Simulation summary

PdBaO<sub>3</sub> [C2/m] by r²SCAN -> volume 14.9 Å³ per atom
CaLi<sub>4</sub>Sb<sub>2</sub> [R-3m] by PBEsol -> volume 21.2 Å³ per atom
Au<sub>4</sub>K<sub>3</sub>Cs [Im-3m] by PBEsol -> volume 31.2 Å³ per atom
HgBe<sub>3</sub>Se<sub>4</sub> [P-43m] by LDA -> volume 19.1 Å³ per atom
NiCoFe<sub>6</sub> [P4/mmm] by MACE-MPA-0 (machine-learned potential) -> volume 11.8 Å³ per atom
In3SbTe2 [Immm] by PBEsol -> volume 28.5 Å³ per atom
Pd2AuBi [Fm-3m] by r2SCAN+SOC -> volume 18.2 Å³ per atom
Zr<sub>4</sub>Ca<sub>3</sub>SrN<sub>8</sub> [C2/m] by PBEsol -> volume 13.2 Å³ per atom
Al<sub>2</sub>Pd<sub>11</sub>NiTa<sub>2</sub> [I4/mmm] by PET-OMat-S (machine-learned potential) -> volume 14.9 Å³ per atom
Ag<sub>2</sub>PtY [I4/mmm] by r2SCAN+SOC -> volume 18.8 Å³ per atom
Nb2Co2Cu [P4/mbm] by HSEsol -> volume 13.4 Å³ per atom
Tl<sub>3</sub>AsSe<sub>3</sub> (thallium arsenic selenide) [R3m] by PBEsol -> volume 27.8 Å³ per atom; vs observed: volume = 28.50 Å³/atom (diffraction)